DFT results

[PET-OMAD-S (machine-learned potential)] ordered Hg₀.₆Zn₀.₄Te (Imm2): formation energy = -0.2 eV/atom
[PBEsol] YScTa₂O₈ (P2): formation energy = -3.3 eV/atom
[SOGGA] Ru2AlP (Cmcm) (remark: doubtful: it includes the strain energy of another functional's geometry): formation energy = -0.6 eV/atom
[r2SCAN+SOC] Tl₂Cu₂SnSe₄ (Fmm2) (remark: doubtful: it includes the strain energy of another functional's geometry): formation energy = -0.3 eV/atom
[r2SCAN] Mo₃IrPtAl₃ (P3): formation energy = -0.3 eV/atom
[PBEsol] Y₃ScBiTe₃ (Amm2): formation energy = -1.2 eV/atom
[r2SCAN+SOC] Au₂Ag₈Zn (C2/m) (remark: doubtful: it includes the strain energy of another functional's geometry): formation energy = 0.0 eV/atom
[BLYP] Cu2Ga2Se3Te (C2) (remark: doubtful: it includes the strain energy of another functional's geometry): formation energy = -0.4 eV/atom
[PBEsol+D3(BJ)] BaCa₂MgSe₄ (Cmcm) (remark: doubtful: it includes the strain energy of another functional's geometry): formation energy = -1.8 eV/atom
[LDA] LiNbOsSn (F4̄3m) (remark: doubtful: it includes the strain energy of another functional's geometry): formation energy = -0.3 eV/atom
[PBEsol] Au3Ag7 (C2/m): formation energy = 0.0 eV/atom
[r2SCAN+rVV10] CeTi₂O₆ (P3̄1m): formation energy = -3.5 eV/atom [experimental value: CeTi2O6 (C2/m): formation enthalpy -2949 kJ/mol, or -3.396 eV/atom (298 K, oxide melt drop solution calorimetry)]
[AM05] YCuAl (P6̄2m) (remark: doubtful: it includes the strain energy of another functional's geometry): formation energy = -0.4 eV/atom
[rVV10] ZrNbSe₃Te (Pm): formation energy = -0.9 eV/atom
[r2SCAN] ZrIrP (Pnma): formation energy = -1.3 eV/atom
[PBEsol] MgCo₄Ge₆ (I4̄2m): formation energy = -0.3 eV/atom
[MACE-MPA-0 (machine-learned potential)] Mg₂Zn₄Se₄TeS (Cm): formation energy = -0.8 eV/atom
[MS2] Sr₄PbO₆ (R3̄c): formation energy = -2.4 eV/atom
[r2SCAN+D3(BJ)] HfPt3Se8 (C2/m), sheet, 1 layer: formation energy = -0.6 eV/atom
[HSE06] CoPtCu₂ (P4mm) (remark: doubtful: it includes the strain energy of another functional's geometry): formation energy = -0.1 eV/atom
[PET-OMat-S (machine-learned potential)] LaRuSn₃ (I4mm): formation energy = -0.5 eV/atom
[PET-OMat-S (machine-learned potential)] Sc₆GeTe₃S₂ (C2): formation energy = -1.3 eV/atom
[WC] Cd₄Zn₃S₇ (Imm2) (remark: doubtful: it includes the strain energy of another functional's geometry): formation energy = -0.8 eV/atom
[r2SCAN+D3(BJ)] ordered GaP₀.₅Sb₀.₅ (Cm): formation energy = -0.3 eV/atom
[r2SCAN+D3(BJ)-ATM] La₂ScInO₆ (P2₁/c): formation energy = -3.4 eV/atom
[r2SCAN+D4] AgBi₂S₃F (P2₁/m) (remark: doubtful: it includes the strain energy of another functional's geometry): formation energy = -0.8 eV/atom
[PBEsol] PtAgCu2 (P4/mmm): formation energy = 0.0 eV/atom
[MACE-MPA-0 (machine-learned potential)] V5Ge (Cmmm): formation energy = -0.2 eV/atom
[r2SCAN] MnFe₂Co (Pmm2): formation energy = 0.0 eV/atom
[MACE-MPA-0 (machine-learned potential)] FeCu4Se4 (I-42m): formation energy = -0.2 eV/atom
[PET-OMat-S (machine-learned potential)] Sc₃Pt₂Al (Immm): formation energy = -1.0 eV/atom
[r2SCAN] Ba₂AgO₄ (I4/mmm): formation energy = -1.8 eV/atom